K4SbTaO6 (P3) (-4.5% uniaxial deformation along [0001], cell otherwise fixed) was studied in GGA-PBE (remark: without LO-TO splitting), where its highest optical phonon frequency at Γ equals 766 1/cm.
HfZr2N3 (I4/mmm) (on the lattice of HfTi2N3) was studied in r²SCAN, where its N(E) within ~0.2 eV of EF equals 0.263 states/eV per atom.
Co3Al (Pmmn) was studied in EAM (force field), where its volume equals 12 Å^3/atom.
Cd2SSe (R3m) was studied in GGA-PBEsol (remark: without LO-TO splitting), where its highest optical phonon frequency at Γ equals 263 1/cm.
An isolated sheet of BO2N (in-plane uniaxial ε = -0.5%, ⊥ shortest lattice translation) was studied in SevenNet-0 (machine-learned potential), where its lowest zone-center optical phonon frequency (negative if imaginary) equals -596.6 1/cm.
w-BN (P63mc) (+1% biaxial strain in the (10-10) plane) was studied in GFN1-xTB (tight binding), where its computed band gap equals 9.3 eV. As measured, unstrained BN (phase not stated) has a band gap of 6.4 eV (300 K, indirect).
Within AM05, Na2LiOs2O6 (R-3) is found to have a volume of 11 Å^3/atom.
Within GGA-PBE, Mo3Co (Cmmm) is found to have a N(E) within ~0.2 eV of EF of 0.707 states/eV per atom and an average vF of 4.347 10⁵ m/s.
Within r²SCAN, CsTlVF6 (Imma) is found to have a net spin moment of 0.1 μB/atom.
Within PET-OMAD-S+D3(BJ) (machine-learned potential), GaAl6PAs6 (Imm2) is found to have a ΔHf of -0.4 eV per atom.
Sn2Ge5Si5 (P3m1) (+3% [11-20] uniaxial strain) was studied in LDA, where its volume equals 23 Å^3/atom.
MgSiO3 (R3m) was studied in rev-vdW-DF2, where its ΔHf equals -2.2 eV per atom. Experiment gives MgSiO3 (enstatite, Pbca) a formation enthalpy of -1545.6 kJ/mol (298 K, assessed for consistency with phase equilibria).
Within SevenNet-l3i5 (machine-learned potential), CoPtAgAl (P4mm) is found to have a C44 of 58.17 GPa, a Voigt-Reuss-Hill Poisson ratio ν_VRH of 0.409, a polycrystalline longitudinal sound velocity of 4.671 km/s, a transverse wave speed cT in a polycrystalline solid of 1.833 km/s and a Debye temperature (elastic) of 255.1 K.
AsSbSTe2 (R3m) was studied in r²SCAN (remark: doubtful: it includes the strain energy of another functional's geometry), where its ΔHf equals -0.1 eV per atom.
Within GGA-PBE, Ta2O5 (I4/mmm) is found to have a computed band gap of 1.7 eV. Experimentally, Ta2O5 (phase not stated) has a band gap of 3.85 eV (crystalline).
MgZnO2 (C2/m) was studied in rigid-ion Morse (force field), where its volume equals 9 Å^3/atom.
Within SCAN, zincblende CdTe (-2.4% (001) biaxial strain) is found to have a volume of 34 Å^3/atom. As measured, unstrained CdTe (F-43m) has a volume of 34.01 Å³/atom (diffraction).
Within PBE+D3(BJ), Sb2SSeI2 (Pmn21) (+5.4% [100]/[001] shear strain) is found to have a ΔE vs. the undeformed cell of 5.937 meV/atom and a shear stress σs of 1.159 GPa.
CuAu-ordered Ga2SbAs (P-4m2) (+1.6% (110) biaxial strain) was studied in LDA, where its volume equals 26 Å^3/atom.
Within PET-OMat-S (machine-learned potential), SnSiO4 (C2) (-1% [001] uniaxial strain) is found to have a volume of 19 Å^3/atom.
Within GGA-PBEsol, Ca3BN2Br3 (R32) (+2% biaxial strain in the (0001) plane) is found to have a directionally averaged hole effective mass (harmonic mean) of 2.988 m0, a ΔE vs. the undeformed cell of 2.598 meV/atom and a mean in-plane stress (negative in compression) of 0.909 GPa.
Within GGA-PBEsol, W3GeSi5 (Fmm2) (under 5 GPa pressure) is found to have a maximum distance from Ge to its first-shell neighbors of 2.636 angstrom and a volume strain εV of -2.104 %.
rhombohedral Sb (R-3m) (-1.2% uniaxial strain along [0001]) was studied in SCAN, where its volume equals 30 Å^3/atom. Experimentally, unstrained Sb (R-3m) has a volume of 29.99 Å³/atom (78 K, diffraction).
Ga7P6As (R3m) was studied in LDA (remark: without LO-TO splitting), where its highest optical phonon frequency at Γ equals 393 1/cm.
CdMg4SSe4 (Imm2) was studied in GGA-PBEsol, where its lowest zone-center optical phonon frequency (negative if imaginary) equals 41.64 1/cm, its average electronic part of the relative permittivity equals 5.042 and its polarization-averaged long-wavelength refractive index equals 2.245.
Within LDA, Cd2Ge2S3Te (Pmmm) is found to have a N(E) within ~0.2 eV of EF of 0.128 states/eV per atom.
SrCaRu2O6 (I-42m) (-1.5% (100) biaxial strain) was studied in GGA-PBE, where its volume equals 12 Å^3/atom.
Within GGA-PBEsol, Sn4SiC3 (P3m1) is found to have a volume of 17 Å^3/atom.
Within r²SCAN, Ti2NbN3 (Pmmm) is found to have a ΔHf of -1.7 eV per atom.
An isolated sheet of PbO (uniaxially strained in-plane by +6%, normal to a shortest lattice vector, remaining dimensions unchanged) was studied in GGA-PBEsol, where its IP equals 4.5 eV.
Within GGA-PBE, barium monoferrite (BaFe2S4) (I4/m) is found to have a max. atomic spin moment ms of 2.595 Bohr magnetons.
Within SevenNet-l3i5 (machine-learned potential), Ta4Ag (I4/mmm) (remark: doubtful: it relaxed to a cell whose proportions differ from the given one's by over 8%; without LO-TO splitting) is found to have a highest optical phonon frequency at Γ of 175 1/cm.